First-principles data

## AuBa$_2$O$_4$ (I4/mmm)
PBEsol results
formation energy per atom: -1.72 eV per atom

## Sn$_3$Se$_4$S$_2$ (Cm)
rev-vdW-DF2 results
formation energy per atom: -0.39 eV per atom

## TaSe2 (Cmce), sheet, 1 layer
HSE06+D3(BJ) results
remark: doubtful: it includes the strain energy of another functional's geometry
formation energy per atom: -0.71 eV per atom

## IrB$_2$ (iridium diboride) (Pmmn)
PBEsol results
formation energy per atom: -0.12 eV per atom

## Zn$_5$SeTe$_4$ (Cm)
BEEF-vdW results
remark: doubtful: it includes the strain energy of another functional's geometry
formation energy per atom: -0.50 eV per atom

## VLi$_6$SbO$_8$ (P2)
LAK results
remark: doubtful: it includes the strain energy of another functional's geometry
formation energy per atom: -2.34 eV per atom

## MgPtAgGa (F-43m)
PET-OMAD-S (machine-learned potential) results
formation energy per atom: -0.46 eV per atom

## GaB4P4Sb (I-4)
optPBE-vdW results
remark: doubtful: it includes the strain energy of another functional's geometry
formation energy per atom: -0.17 eV per atom

## In$_3$Al$_2$LiS$_4$Se$_4$ (P-4)
r²SCAN results
formation energy per atom: -0.97 eV per atom

## Sn$_3$Mg$_4$ (Immm)
HSE06 results
remark: doubtful: it includes the strain energy of another functional's geometry
formation energy per atom: -0.10 eV per atom

## SnC$_2$N$_4$ (Pn-3m)
LDA results
remark: doubtful: it includes the strain energy of another functional's geometry
formation energy per atom: 0.40 eV per atom

## ZnW2Cu12 (C2/m)
HSE06 results
remark: doubtful: it includes the strain energy of another functional's geometry
formation energy per atom: 0.18 eV per atom

## Sc$_4$CS$_3$ (Cmmm)
PET-OMAD-S (machine-learned potential) results
formation energy per atom: -1.76 eV per atom

## Sn$_4$Fe$_4$Ru$_3$OsZr$_4$ (P-43m)
OFR2 results
remark: doubtful: it includes the strain energy of another functional's geometry
formation energy per atom: -0.35 eV per atom

## Co$_7$FeMn$_2$ (P1)
PBEsol results
formation energy per atom: 0.10 eV per atom

## SrLa2Cu3Ag3 (P-62m)
PBEsol results
formation energy per atom: -0.16 eV per atom

## Hf$_5$SSe$_9$ (Cm), nanosheet, 1L
PET-OMat-S+D3(BJ) (machine-learned potential) results
formation energy per atom: -1.27 eV per atom

## Rh$_5$Mg$_2$B$_4$ (Fmmm)
r²SCAN+SOC results
formation energy per atom: -0.46 eV per atom

## Zn$_6$Hg$_4$Cd$_2$Te$_5$Se$_7$ (C2)
PBEsol results
formation energy per atom: -0.39 eV per atom

## Co3Cu4 (I4mm)
r²SCAN+rVV10 results
remark: doubtful: it includes the strain energy of another functional's geometry
formation energy per atom: 0.09 eV per atom

## Ti3AgS6 (R-3)
PBEsol results
formation energy per atom: -1.24 eV per atom

## hexagonal gallium(III) sulfide
LDA results
remark: doubtful: it includes the strain energy of another functional's geometry
formation energy per atom: -0.80 eV per atom
experiment: Ga2S3 (Cc): formation enthalpy = -516 kJ/mol, or -1.07 eV/atom (298 K, thermochemical tables)

## TiZr$_2$Hf$_2$Se$_{10}$ (Cm)
r²SCAN results
remark: doubtful: it includes the strain energy of another functional's geometry
formation energy per atom: -1.50 eV per atom

## Zn$_2$AgSc$_4$Mg (R-3m)
MACE-MPA-0 (machine-learned potential) results
formation energy per atom: -0.26 eV per atom

## Ni3AuIn8 (Ibam)
LDA results
remark: doubtful: it includes the strain energy of another functional's geometry
formation energy per atom: -0.12 eV per atom

## Nb2CN (Imm2)
WC results
remark: doubtful: it includes the strain energy of another functional's geometry
formation energy per atom: -0.82 eV per atom

## Hf$_2$O (Pnnm)
HSE06 results
remark: doubtful: it includes the strain energy of another functional's geometry
formation energy per atom: -1.79 eV per atom

## CuIrBa (C2/m)
MS1 results
remark: doubtful: it includes the strain energy of another functional's geometry
formation energy per atom: -0.02 eV per atom

## Pb$_7$SnCu$_4$ (P-43m)
r²SCAN+SOC results
formation energy per atom: 0.17 eV per atom

## WSiC$_2$ (R3m)
PBEsol results
formation energy per atom: 0.22 eV per atom

## Al$_2$Ga$_3$InN$_6$ (C2)
PET-OMAD-S (machine-learned potential) results
formation energy per atom: -0.78 eV per atom

## Hf$_4$C$_3$ (R-3m)
OFR2 results
remark: doubtful: it includes the strain energy of another functional's geometry
formation energy per atom: -1.00 eV per atom